First-principles data

| Crystal | Symmetry | System | Functional | Remark | Result | experiment |
|---|---|---|---|---|---|---|
| Ca2LaCuSe4 | Cmmm | - | GGA-PBEsol | - | formation energy -1.5 eV/atom | - |
| Mg12Zn2In3Ga | P-6, No. 174 | +1% isotropic strain within the (10-10) plane | rMS-RPBEl | - | density of states within about 0.4 eV of the Fermi level 0.387 states/eV per atom | - |
| As2S3 | P-1 | -1% biaxial strain in the (001) plane | r2SCAN+D3(BJ) | - | volume 24 Å³/atom | unstrained As2S3 (P-1): volume = 24.42 Å³/atom (diffraction) |
| Co4Sb4SeS3 | R3, No. 146 | - | SevenNet-0 (machine-learned potential) | - | elastic constant C44 38.49 GPa; Poisson's ratio (Hill average) 0.339; longitudinal speed of sound in a polycrystal 4.617 km/s; transverse speed of sound in a polycrystal 2.281 km/s; elastic Debye temperature 296.0 K | - |
| Au6Mn5 | Immm | at 8 GPa | PBEsol+DMFT | - | largest lasting moment of a d shell in the paramagnet 3.712 μB; largest instantaneous moment of a d shell 3.821 μB | - |
| RhCo7 | Fm-3m, No. 225 | +4.5% isotropic strain within the (001) plane | WC | - | net magnetic moment 1.6 μB/atom | - |
| Pt2NiAgGa4 | Pm | - | HSE | - | density of states within about 0.2 eV of the Fermi level 0.226 states/eV per atom | - |
| C2H8IN | C2/m, No. 12 | under an applied pressure of 3 GPa | r2SCAN+D3(BJ) | doubtful | hole mass (harmonic mean over directions) 2.648 m_e | - |